Calculated properties

Formula	Space group	Case	Theory	Remark	Result	experiment
strontium indium titanium oxide (SrIn<sub>2</sub>TiO<sub>6</sub>)	R32	-	PBEsol	-	CBM effective mass 1.03 m_0	-
Au<sub>2</sub>ClI	R-3m	-	PET-OMat-S (machine-learned potential)	-	ΔE<sub>f</sub> 0.04 eV/atom	-
MnFe<sub>2</sub>Al intermetallic	I4/mmm	biaxially strained by +2% in the (100) plane	PBEsol	-	maximum site-projected spin moment 2.225 μB; total energy per atom referenced to zero strain 12.78 meV/atom; average of the two in-plane principal stresses (tension taken as positive) 9.045 GPa	-
Ag2CuSn	P-6m2	at 4 GPa	PBEsol	-	average volume per atom 16.7 Å^3/atom	-
strontium titanium tantalum oxide (Sr<sub>2</sub>TiTaO<sub>6</sub>)	P4/mmm	sheared by +0.75% between the [110] and [001] axes	PBE	-	electronic density of states near the Fermi level (within about 0.2 eV) 0.221 states/eV per atom; total energy per atom referenced to zero strain 0.185 meV/atom; shear stress τ 0.614 GPa	-
Li<sub>2</sub>Be<sub>2</sub>CSe	P4mm	lattice parameters set to Li<sub>2</sub>Be<sub>2</sub>CTe values	PBE+D3(BJ)	-	theoretical lowest direct band-gap energy E<sub>dir</sub> 1.424 eV	-
barium bismuth niobium oxide (Ba<sub>2</sub>BiNbO<sub>6</sub>)	P4/mmm	at 4 gigapascals	PBE	-	average volume per atom 15.7 Å^3/atom	-
lanthanum scandium oxide (LaScO<sub>3</sub>)	P3m1	-	PBEsol	-	average volume per atom 13.6 Å^3/atom	LaScO3 (Pnma): volume 13.31 Å³/atom (diffraction)
gallium aluminum arsenide (Ga<sub>3</sub>AlAs<sub>4</sub>)	Pc	-	optB86b-vdW	-	theoretical VBM–CBM gap 0.61 eV	Ga0.75Al0.25As (alloy, F-43m): band gap 1.81 eV (film, 300 K, direct, reflectivity)
yttrium fluoride (YF)	-	free-standing 2D crystal	PBEsol	-	electronic density of states near the Fermi level (within about 0.2 eV) 1.724 states/eV per atom	-
R8 Si	-	biaxially strained by -1% in the (0001) plane	SevenNet-0 (machine-learned potential)	without LO-TO splitting	highest Γ-point phonon frequency 342 cm^-1	unstrained Si (Fd-3m): highest zone-centre phonon 520 cm⁻¹ (Raman scattering)
luzonite-type InGa<sub>3</sub>As<sub>4</sub>	-	biaxially strained by +2.4% in the (001) plane	GFN1-xTB (tight binding)	-	average volume per atom 24.7 Å^3/atom	-
LiPt2	Fd-3m	-	PBE	-	average volume per atom 17.1 Å^3/atom	volume 18.29 Å³/atom (diffraction)
Al<sub>4</sub>P<sub>3</sub>Sb	Cm	-	PET-OMat-S (machine-learned potential)	without LO-TO splitting	highest Γ-point phonon frequency 424 cm^-1	-
Cu<sub>2</sub>Ga<sub>3</sub>Al<sub>3</sub> intermetallic	P-4m2	at 20 gigapascals	PET-OMat-S (machine-learned potential)	-	average volume per atom 13.0 Å^3/atom	-
tantalum titanium boride (TaTiB<sub>2</sub>)	R-3m	-	MACE-MPA-0 (machine-learned potential)	without LO-TO splitting	highest Γ-point phonon frequency 625 cm^-1	-
In<sub>2</sub>AlAs<sub>2</sub>Sb	Imm2	uniaxially strained by +2% along [001], zero transverse strain	PBE+D3	-	theoretical VBM–CBM gap 0.00 eV	-
KLi2CuS2	P-6m2	-	PET-OMat-S (machine-learned potential)	-	lowest zone-centre optic mode frequency (negative when imaginary) -161.0 cm^-1	-
FeCrSi2	P21	-	PBE	-	electronic density of states near the Fermi level (within about 0.2 eV) 0.764 states/eV per atom; spin polarization near E<sub>F</sub> -15.87 %; maximum site-projected spin moment 0.697 μB	-
indium aluminum phosphide (InAlP<sub>2</sub>)	P3m1	-	PBEsol	-	average volume per atom 22.8 Å^3/atom	-
SbScSe2Te	R3m	-	HSE06	-	theoretical lowest direct band-gap energy E<sub>dir</sub> 0.781 eV	-
AlBNP	R3m	-	r2SCAN	-	electronic density of states near the Fermi level (within about 0.2 eV) 0.147 states/eV per atom	-
LiHF<sub>2</sub>	R-3m	-	SevenNet-l3i5 (machine-learned potential)	-	ΔE<sub>f</sub> -2.34 eV/atom	formation enthalpy -945.3 kJ/mol (298 K)
Au	Fm-3m	-	PBEsol	-	incompressibility 175 GPa	bulk modulus 173.2 GPa (298 K, isothermal)
Ru<sub>3</sub>Rh intermetallic	Pm-3m	under biaxial strain of +3% in the (110) plane, other dimensions fixed	PBE	-	electronic density of states near the Fermi level (within about 0.2 eV) 1.136 states/eV per atom; mean magnitude of the group velocity on the Fermi surface 5.452 10⁵ m/s; total energy per atom referenced to zero strain 52.66 meV/atom; average of the two in-plane principal stresses (tension taken as positive) 18.46 GPa	-
copper oxide (CuO)	R-3m	lattice parameters set to NiO values	SevenNet-l3i5 (machine-learned potential)	-	incompressibility 175 GPa	-
GaAlAsSb	P3m1	-	revPBE	-	ΔE<sub>f</sub> -0.24 eV/atom	-
tin telluride (SnTe)	-	free-standing 2D crystal	HSE06@PBE	-	theoretical lowest direct band-gap energy E<sub>dir</sub> 0.763 eV	-
Mo2S3Se	Cm	-	LDA	-	average volume per atom 17.6 Å^3/atom	-
Ga<sub>8</sub>Se<sub>7</sub>S	Cm	-	PBE+D3(BJ)	-	ΔE<sub>f</sub> -0.58 eV/atom	-
hexagonal Ni<sub>2</sub>In	-	-	optB88-vdW	-	ΔE<sub>f</sub> 0.03 eV/atom	-
B2 TiRu	Pm-3m	+3.6% biaxial strain in the (111) plane	r2SCAN	without LO-TO splitting	highest Γ-point phonon frequency 237 cm^-1	-